formula  space group  case  functional  remark  V/N [A^3/atom]  expt.
ZnGa2Te2Se2  C2  -  N12  -  27.2  -
ordered CsYS1.5Te0.5  P3m1, trigonal  ε_biax = -1.5% in the (0001) plane  MACE-MPA-0 (machine-learned potential)  -  31.1  -
PbHfO4  I-4m2, tetragonal  -  DFT (r2SCAN)  -  15.0  -
Cu2LaP2  I4/mmm, tetragonal  -  hybrid DFT (HSE06)  -  17.0  -
HfTiAg  P4/nmm  -  HISS+SOC  -  18.8  -
Fe3MoSi2  P4/mmm, tetragonal  -0.8% [001] uniaxial strain  vdW-DF-C09  -  11.1  -
VLuYAsO8  I-4m2, tetragonal  -  SevenNet-l3i5 (machine-learned potential)  -  13.4  -
GaNb  Cmcm, orthorhombic  -  MACE-MPA-0 (machine-learned potential)  -  16.3  -
Sn3Cd5Se8  R-3m, rhombohedral  -  hybrid DFT (HSE06)  -  24.6  -
SnHfS4  P-3m1, trigonal  superlattice, 2/2 stacking  rVV10  -  23.2  -
CuAg2GeTe4  I-42m, tetragonal  -  DFT (r2SCAN)  -  29.3  -
GaAs  I4mm  -  GAM  -  22.4  GaAs (F-43m): volume 22.59 Å³/atom (diffraction)
Bi3InS6  R3m  -  HSE06+D3(BJ)  -  23.9  -
AlRbPH  P6_3mc, hexagonal  ε_biax = -3% in the (0001) plane  PET-OMAD-S (machine-learned potential)  -  20.5  -
La2YMoO6  P1  -  hybrid DFT (HSE06)  not the ground state  15.5  -
Na2KAsS4  I-42m, tetragonal  -  r²SCANh  -  25.9  -
BaCsAs  P4/nmm, tetragonal  -  PET-OMat-S+D3(BJ) (machine-learned potential)  -  45.5  -
Sn3Ge8Si  P3m1, trigonal  -  optB88-vdW  -  26.9  -
Ni3Nb  Pmmn, orthorhombic  ε_biax = -1.6% in the (010) plane  DFT-PBEsol  -  11.7  unstrained Ni3Nb (Pmmn): volume 12.44 Å³/atom (diffraction)
AgZnCo4Zr4  C2/m, monoclinic  -  DFT (r2SCAN)  -  16.0  -
GaF  Imma, orthorhombic  -  r²SCAN+D3(BJ)  -  16.5  -
GaScNa2S4  I-4, tetragonal  -  MS-PBEl  -  25.9  -
PbHgCu2S4  I-42m, tetragonal  ε_biax = -1% in the (001) plane  DFT-PBEsol  -  21.5  -
ordered Zr0.5Ti0.5O  P321, trigonal  -  MACE-MPA-0 (machine-learned potential)  -  11.8  -